RbEuS₂ [#166] by DFT (r2SCAN) → V/N 29 Å³ per atom [experiment: volume 28.12 Å³/atom (293 K, diffraction)]
Co₃In₃P₄ [#11] by r2SCAN+rVV10 → E_form -0.3 eV per atom
BaCa₂(AsO₄)₂ [#148] by DFT (r2SCAN) → theoretical band gap Eg 4.8 eV
Ba₃YWAs₅ [#2] by DFT (r2SCAN) → theoretical band gap Eg 0.9 eV
MnCu₄Sn(110) slab [#216] by DFT (r2SCAN) → γ_surf 1.4 J/m²
NiCoMnMo₄B₇N₇SeS₇Br₃Cl₃ [#147] by hybrid DFT (HSE06) → theoretical band gap Eg 1.5 eV
In4GeSb2Te [I-42m] by r2SCAN+rVV10 → theoretical smallest direct gap 0.13 eV
Ni2CoS6 [P-3] by DFT (r2SCAN) → shear modulus G 73 GPa, E-modulus 175 GPa
Mo₃Fe [#223], double counting: fixed, bands: r2scan, kelvin: 600 by r2SCAN+DMFT at 600 K with a fixed double counting → minimum of the magnetic-ion character at the VBM and at the CBM (DMFT, 0 if gapless or if the gap is set by a wide band) 0.00 %
Ru₇B₃ [#186] by DFT (r2SCAN) → bulk modulus 313 GPa
Ga2AlB3 [P-1] by DFT (r2SCAN) → net magnetic moment μ 0.0 μB/atom
Zn₂InCrS₅ [#8] by r2SCAN+rVV10 → E_form -0.9 eV per atom
SrCaMoO5 [Pna21] by DFT (r2SCAN) → E_form -2.8 eV per atom
InSbS [#166] by G0W0 from HSE06 with spin-orbit coupling → signed inversion gap at the G0W0 level (negative when bands are inverted) 0.35 eV, energy margin of the class assignment at the G0W0 level 0.35 eV
Sr3PbSe4 [Cmcm] by hybrid DFT (HSE06) → theoretical band gap Eg 1.3 eV
Ba3SrLa4V8O24 [P4/mmm] by DFT (r2SCAN) → site magnetic moment (max.) 1.19 μ_B, volume magnetization μ0M 0.00 T, energy change from FM to the most stable non-FM ordering -31 meV per magnetic atom
zinc tin diphosphide (ZnSnP₂) [#115] by r2SCAN+rVV10 → bulk modulus 77 GPa [experiment: ZnSnP2 (chalcopyrite, I-42d): bulk modulus 69.4 GPa (298 K)]
NiNb₃N₄ [#71] by DFT (r2SCAN) → E_form -1.0 eV per atom
Ag₂ScSbO₅ [#44] by r2SCAN+rVV10 → net magnetic moment μ 0.0 μB/atom
LuMgTiH7 [P21/c] by r2SCAN+rVV10 → V/N 8 Å³ per atom
Sn₂BiF [#1] by r2SCAN+rVV10 → net magnetic moment μ 0.0 μB/atom
PdGa₂O₃ [#12] by DFT (r2SCAN) (remark: the magnetic order is undecided) → net magnetic moment μ 0.1 μB/atom
iron digermanide (FeGe₂) [#47] by DFT (r2SCAN) → E_form 0.1 eV per atom
NiFe2Se3 [P-1] by r2SCAN+rVV10 → V/N 20 Å³ per atom